When AlB3N2P2 [R3m, rhombohedral] is calculated with GFN1-xTB (tight binding) (remark: doubtful: the gap is so narrow that the bands may be crossed or inverted), the calculated band gap is 0.1 eV.
We ran DFT-PBE on GeC5Si2 [Cm, monoclinic] (-2% [100] uniaxial strain) and found that its calculated band gap is 1.2 eV.
When MgS3 [P-421m, tetragonal] is calculated with DFT-PBEsol, the calculated band gap is 1.7 eV.
When Al2NP [P-6m2, hexagonal] is calculated with rev-vdW-DF2, the calculated band gap is 0.0 eV.
When InSc3N4 [Cmmm, orthorhombic] (+2% strain along [001], no Poisson relaxation) is calculated with DFT (LDA), the calculated band gap is 0.7 eV.
When Al2PtCo [P4/mmm, tetragonal] is calculated with SCAN, the calculated band gap is 0.0 eV.
We ran PBE0@PBE on BiInCs2BrCl5 [I4mm, tetragonal] (-2.25% strain along [001], no Poisson relaxation) and found that its calculated band gap is 2.3 eV.
We ran HSE06@PBE on monoclinic InSe [C2/m] and found that its calculated band gap is 1.5 eV. In experiments on InSe (R3m), the band gap is 1.26 eV (300 K, Photoluminescence).
We ran DFT-PBE on defect chalcopyrite Al2CdS4 [I-4, tetragonal] and found that its calculated band gap is 2.7 eV. When it is measured, the band gap is 4.2 eV (tetragonal, approximate).
When alpha-BeCl2 is calculated with LDA (VWN), the calculated band gap is 6.2 eV.
When TaBiPb2S6 [C2/m, monoclinic] is calculated with DFT (LDA), the calculated band gap is 0.4 eV.
When argutite (GeO2) is calculated with GW (G0W0 from PBEsol), the calculated band gap is 3.7 eV. Measurements on GeO2 (P42/mnm) find a band gap of 4.68 eV (rutile).